Al<sub>6</sub>P<sub>5</sub>N in P31m, trigonal, neutral missing P atom (site 2 of 2), 36 atoms/cell
functional: GGA-PBEsol
remark: doubtful
net magnetic moment of the simulation cell (spin only): 0.248 μ_B
largest on-site spin moment: 0.013 μ_B

Ni<sub>3</sub>Sn<sub>4</sub> in C2/m, monoclinic
functional: PET-OMat-S (machine-learned potential)
average volume per atom: 18.2 Å³ per atom
expt.: volume 17.86 Å³/atom (diffraction)

B20 NiSi in P2<sub>1</sub>3, cubic, (001) slab, 11.3 Å slab
functional: r²SCAN
density of states N(E) averaged over approximately E<sub>F</sub> ± 0.2 eV: 0.335 states/eV per atom

PbS, (110)-oriented film, roughly 8 Å in thickness, outermost Pb sites occupied by Sn
functional: LDA
computed E<sub>g</sub> (direct): 1.221 eV

ordered Sn<sub>0.5</sub>Ge<sub>0.5</sub>Sb<sub>2</sub>Se<sub>4</sub> in C2/m, monoclinic, atomically thin sheet, 1 monolayer
functional: rVV10
mean NN distance: 2.855 Å
thickness between the outermost atoms: 10.44 Å
lattice constant a: 4.119 Å
b: 7.159 Å

AgInTe<sub>2</sub> chalcopyrite, (110) slab, 4.5 Å slab
functional: PET-MAD-S 1.6 (machine-learned potential)
surface formation energy: 0.25 J/m^2

BiSbBr<sub>6</sub> in R3, rhombohedral
functional: PET-OMAD-S+D3(BJ) (machine-learned potential)
arithmetic mean of the Voigt and Reuss shear moduli: 7.66 GPa
aggregate Young's modulus Y (VRH): 19.55 GPa
elastic tensor component C<sub>11</sub>: 26.92 GPa
elastic tensor component C<sub>12</sub>: 11.29 GPa
elastic tensor component C<sub>13</sub>: 7.96 GPa
elastic tensor component C<sub>33</sub>: 24.01 GPa

ordered Ta<sub>0.5</sub>Nb<sub>1.5</sub>VC<sub>3</sub> in C2/m, monoclinic, neutral antisite vanadium on the Nb sublattice (site 1 of 2), pure-element reservoirs, 36-atom supercell
functional: GGA-PBEsol
formation enthalpy: 0.39 eV